Computed values

DFT-r2SCAN run on AlIn3Se4, sheet finished: a = 5.775 Å, b-axis length = 7.950 Å, vertical height h between the lowest and highest atoms = 3.375 Å
HSE06@PBE run on (110)-oriented magnesium monoxide surface (F-43m), film thickness 6.5 Å finished: theoretical E_g^dir = 4.641 eV [experiment: bulk MgO (rock-salt, Fm-3m): band gap 7.8 eV (approximate)]
rigid-ion Morse (force field) run on ordered Mg0.5Zn0.5Sn0.5Ge0.5O3 (R3) finished: V/N = 10.6 A^3/atom
DFT-PBEsol run on (001)-oriented yttrium orthoniobate surface (P2/c), film thickness 7.9 Å finished: theoretical E_g^dir = 3.667 eV [experiment: bulk YNbO4 (C2/c): optical gap 4.3 eV (luminescence excitation spectrum)]
DFT-PBEsol run on (010)-oriented MnCoP surface (Pnma), film thickness 5.1 Å finished: mean NN distance = 2.210 Å, film thickness measured between the outermost atomic centers = 3.524 Å, minimum nearest-neighbour distance = 2.118 Å
DFT-PBEsol run on Na6AsPS8 (P-4) (remark: doubtful: the cell is unstable against strain in DFT) finished: bulk modulus B_0 = 26 GPa
revPBE run on (001)-oriented C49 titanium disilicide surface, film thickness 8.9 Å finished: electron work function = 4.37 eV [experiment: TiSi2 (Fddd): work function 4 eV (approximate mid-value of reported values)]
DFT-PBEsol run on ordered Ga0.8Al0.2N (R3m), Si incorporated on the Ga sublattice (SiGa) (site 2 of 4), on 1 of 16 sublattice sites finished: a = 3.160 Å, cell parameter along the c axis = 38.68 Å, average bond length at the dopant site (4 nearest neighbors) = 1.794 Å, per-atom volume change ΔV/V_0 = -0.296 %
DFT (LDA) run on (001)-oriented rutile vanadium(IV) oxide surface, film thickness 4.2 Å finished: total magnetic moment per atom = 0.11 μ_B/atom
DFT-PBEsol run on AgAlSeTe (I212121), neutral Al-on-Te antisite (AlTe), 32-atom host supercell finished: average outward movement of the atoms coordinating the defect site = -0.059 Å, maximum host-atom displacement Δr_max = 0.216 Å
DFT (LDA) run on (010)-oriented orthorhombic iron tetraboride surface, film thickness 10.5 Å (remark: doubtful: it includes the strain energy of another functional's geometry) finished: surface formation energy = 4.26 J/m2
DFT-PBEsol run on Hf2N2O (I4/mmm), neutral N monovacancy (VN), 25-atom host supercell finished: theoretical energy of the lowest unoccupied state relative to the highest occupied state = 0.000 eV
DFT-PBEsol run on MgZn5S2Se3Te (Pm) finished: electron effective mass m* = 0.12 m_e
revPBE run on (001)-oriented rock-salt indium mononitride surface (Fm-3m), film thickness 9.3 Å (remark: doubtful) finished: electron work function = 4.05 eV
vdW-DF-C09 run on LuVS6 (Pm), nanosheet, 2 ML finished: density of states N(E) averaged over approximately E_F ± 0.2 eV = 0.291 states/eV per atom
DFT-PBE run on rock-salt strontium monotelluride, I incorporated on the Te sublattice (ITe), on 1 of 16 sublattice sites (remark: doubtful) finished: substitution energy = 0.67 eV
DFT-PBE run on Hf4C3N (Pm-3m) finished: ρ_calc = 12.82 g/cm3, mean NN distance = 2.312 Å, a = 4.625 Å, average distance between C and its 6 nearest neighbours = 2.312 Å, average distance between N and its 6 nearest neighbours = 2.312 Å
DFT-HSE06 run on Sr2ZrRuO6 (I4/m), neutral O monovacancy (VO) (6-fold site), 30-atom host supercell (remark: doubtful) finished: cell spin magnetic moment = 2 Bohr magnetons, largest local magnetic moment (spin contribution) = 2.305 Bohr magnetons
DFT-PBE run on NaAlGe (P4/nmm), (100) surface, 6.3 Å film finished: electron work function = 3.67 eV
DFT-PBE run on BaSiN2 (Cmce) finished: theoretical E_g^dir = 2.991 eV [experiment: optical gap 4.1 eV (roughly, at an unstated temperature)]
DFT-PBE run on InGaO3 (R3c) finished: theoretical maximum gap around the Fermi energy = 1.447 eV, theoretical energy of the lowest unoccupied state relative to the highest occupied state = 1.447 eV [experiment: InGaO3 (β-Ga2O3 type, C2/m): band gap 3.3 eV (approximate)]
DFT-PBEsol run on (110)-oriented MgCu surface (P4mm), film thickness 6.6 Å finished: mean NN distance = 2.560 Å, film thickness measured between the outermost atomic centers = 4.700 Å, minimum nearest-neighbour distance = 2.379 Å
DFT-r2SCAN run on In (Fm-3m), (001) surface, 14.4 Å film finished: theoretical bandgap = 0.00 eV [experiment: bulk In (phase not stated): band gap 0 eV (a metal, no gap)]
DFT-PBE run on (100)-oriented potassium aluminium tetrafluoride surface (I-4m2), film thickness 11.0 Å finished: ionisation energy = 8.82 eV